First-principles data

| crystal | space group | theory | formation energy [eV/atom] | measured |
|---|---|---|---|---|
| TiTaMo$_2$ | Fm$\bar{3}$m | r²SCAN | -0.11 | - |
| CuIr | P4/mmm | optB86b-vdW | 0.27 | - |
| AlB2-type ScB$_2$ | P6/mmm | r²SCAN | -0.92 | formation enthalpy -307 kJ/mol (AlB2 type, solution calorimetry) |
| WVC | I$\bar{4}$m2 | GGA-PBEsol | -0.23 | - |
| Ta$_3$HfC$_4$ | I4/mmm | r²SCAN | -0.86 | - |
| Hf$_2$TiB$_6$ | R$\bar{3}$m | GGA-PBEsol | -1.08 | - |
| NbCu | P6$_3$/mmc | r2SCAN+SOC | 0.56 | - |
| Li$_2$ZnGe | F$\bar{4}$3m | DFT-LDA | -0.38 | - |
| Pd2In3 | P-3m1 | PET-OMAD-S (machine-learned potential) | -0.50 | formation enthalpy -285 kJ/mol (300 K, high-temperature direct drop calorimetry) |
| B$_2$NP | P3m1 | PET-OMAD-S (machine-learned potential) | -0.35 | - |
| GaIn$_2$ | Fm$\bar{3}$m | GGA-PBE | 0.03 | - |
| Ir$_2$CuAl | P4/mmm | PET-OMAD-S (machine-learned potential) | -0.35 | - |